Formula	Symmetry	Case	Theory	Remark	ΔEf [eV per atom]	measured
BaBiHfSb	R3m	-	PET-OMat-S (machine-learned potential)	-	-0.58	-
Cd5Mg3S6Se4Zn2	P1	-	GGA-PBEsol	-	-0.83	-
S3Te2Zn5	C2	-	r²SCAN	doubtful: it includes the strain energy of another functional's geometry	-0.78	-
HfPt2Se5Te	Cm	-	r²SCAN+rVV10	doubtful: it includes the strain energy of another functional's geometry	-0.71	-
Bi4SSeTe4	C2/m	two-dimensional (2D) nanosheet, 1L	PET-OMAD-S+D3(BJ) (machine-learned potential)	-	-0.19	-
AsSbSeTe2	R3m	two-dimensional (2D) nanosheet, 1L	LDA	doubtful: it includes the strain energy of another functional's geometry	-0.06	-
BaSi4Sr	I-4m2	-	GGA-PBEsol	-	-0.41	-
InGaTe2	P-6m2	-	PET-OMat-S+D3(BJ) (machine-learned potential)	-	-0.29	-
As4CaFe4Sr	Cmmm	-	LDA	doubtful: it includes the strain energy of another functional's geometry	-0.58	-
NbTa5	P2/m	-	PET-OMat-S (machine-learned potential)	-	0.00	-
zinc blende InP	F-43m	-	AM05	doubtful: it includes the strain energy of another functional's geometry	-0.21	formation enthalpy = -75 kJ/mol, or -0.39 eV/atom (298 K, thermochemical tables)
S2Ti	P-3m1	two-dimensional (2D) nanosheet, 1L	LDA	doubtful: it includes the strain energy of another functional's geometry	-1.41	-